DFT results

- chalcopyrite copper gallium telluride, temperature: 300: r2SCAN meta-GGA lattice contribution to the c-axis thermal conductivity at 300 K from Boltzmann transport theory at the r2SCAN level 11.85 W/mK; vs measured: thermal conductivity = 8 W/(m K) (polycrystal, 295 K, laser flash with Dulong-Petit heat capacity)
- Ni2GeO4 (space group Fd-3m): r2SCAN+U r2SCAN+U BTE phonon MFP at 50% thermal conductivity accumulation at 300 K 183.3 nm, Γ_4ph/Γ_total of heat-carrying phonons at 300 K (r2SCAN+U, BTE) 3.0 %, κL/κL,bulk for 50 nm grains at 300 K (r2SCAN+U) 31.5 %
- Rb2As3 (space group Fmmm), (111) surface: r2SCAN meta-GGA surface formation energy 0.15 J/m²
- SrCdB₂O₅ (space group C2/c, No. 15): r2SCANh formation energy per atom -2.58 eV atom⁻¹
- Li₆Sr₅ (space group Cmmm, No. 65): r2SCAN meta-GGA bulk modulus B0 13 GPa
- CaHfPt2 (space group P4/mmm): r2SCAN meta-GGA total magnetic moment per atom 0.00 μB per atom
- BaSiN₂ (space group Cmce, No. 64): strained cells' levels (r2SCAN, without spin-orbit coupling) valence-band deformation potential 3.1 eV
- LaAu₁₁Al (space group C2/m, No. 12): r2SCAN meta-GGA formation energy per atom -0.33 eV atom⁻¹
- ZnSiAsP (space group I2₁2₁2₁, No. 24): HSEsol electronic contribution to the dielectric constant 9.62, lowest zone-center optical phonon frequency 91 cm⁻¹, max. Gamma-point phonon frequency (incl. LO/TO splitting) 501 cm⁻¹
- FeZn (space group P4/mmm, No. 123): r2SCAN meta-GGA G-modulus 56 GPa, modulus of elasticity 147 GPa
- WMo₂O₆ (space group P4₂/mnm, No. 136): r2SCAN meta-GGA (remark: without scattering by electrons or spins) r2SCAN-BTE κl ∥ a at 300 K 6.63 W/mK, BTE-calculated b-direction phonon thermal conductivity κph at 300 K in r2SCAN 6.63 W/mK, lattice contribution to the c-axis thermal conductivity at 300 K from Boltzmann transport theory at the r2SCAN level 4.19 W/mK, mean κ_lat at 300 K with no phonon–isotope scattering (r2SCAN phonon BTE) 5.86 W/mK, maximum directional lattice thermal conductivity at 300 K from the Boltzmann transport equation with r2SCAN 6.63 W/mK
- CuIn₃P₂Te₂ (001) surface (space group P4̄m2, No. 115): r2SCAN+rVV10 surface formation energy 0.42 J/m²